First-principles data

Formula, Symmetry, measured, Functional, Remark, Result
Sn5GaMn6Tm, P-6m2, -, DFT-r2SCAN, 4f moments left out, largest atomic moment 3.61 μB; magnetisation 0.00 T; size of the spin polarisation at Fermi level 0.0 %; lead of parallel spins over the best other order -4 meV per magnetic atom
CsFeTe2, C2/m, -, r²SCAN+rVV10, -, largest atomic moment 3.33 μB; magnetisation 0.00 T; lead of parallel spins over the best other order -388.3 meV per magnetic atom
WPdSr2O6, P21/c, -, r²SCAN+rVV10, -, largest atomic moment 1.24 μB; magnetisation 0.00 T; lead of parallel spins over the best other order -80 meV per magnetic atom
K2Fe3CuAs4, C222, -, r²SCAN+rVV10, -, largest atomic moment 2.92 μB; magnetisation 0.00 T; size of the spin polarisation at Fermi level 0.0 %; lead of parallel spins over the best other order -281 meV per magnetic atom
FeNbO4, Pnc2, -, DFT-r2SCAN, -, largest atomic moment 3.86 μB; magnetisation 0.00 T; lead of parallel spins over the best other order -104 meV per magnetic atom
Ni2Li3SbO6, C2/m, "ordered moment 1.62 μB (for Ni, low-temperature neutron powder diffraction)", r²SCAN+U, -, largest atomic moment 1.69 μB; magnetisation 0.00 T; lead of parallel spins over the best other order -1 meV per magnetic atom
PdMnBaAs2, P4/nmm, -, DFT-r2SCAN, -, largest atomic moment 4.13 μB; magnetisation 0.00 T; size of the spin polarisation at Fermi level 0.0 %; lead of parallel spins over the best other order -279 meV per magnetic atom
NiTlCl3, Pm-3m, -, r²SCAN+U+rVV10, -, largest atomic moment 1.63 μB; magnetisation 0.00 T; lead of parallel spins over the best other order -144.8 meV per magnetic atom
tetragonal spinel Mn3O4, -, "ordered moment 3.64 μB (hausmannite, for Mn, 4.7 K, octahedral B site), saturation magnetisation 0.274 T (body-centred tetragonal, 0 K)", DFT-r2SCAN, -, largest atomic moment 3.91 μB; magnetisation 0.00 T; lead of parallel spins over the best other order -84 meV per magnetic atom
Ti3SbH, P63/mmc, -, DFT-r2SCAN, -, largest atomic moment 0.40 μB; magnetisation 0.34 T; size of the spin polarisation at Fermi level 28 %; lead of parallel spins over the best other order 16 meV per magnetic atom
MnLu4, P-3m1, -, DFT-r2SCAN, the magnetic order is undecided, largest atomic moment 4.09 μB; magnetisation 0.00 T; size of the spin polarisation at Fermi level 0.0 %; lead of parallel spins over the best other order -0.4 meV per magnetic atom
KCrBr2F2, P2/c, -, r²SCAN+U, the magnetic order is undecided, largest atomic moment 2.47 μB; magnetisation 0.24 T; lead of parallel spins over the best other order 0.0 meV per magnetic atom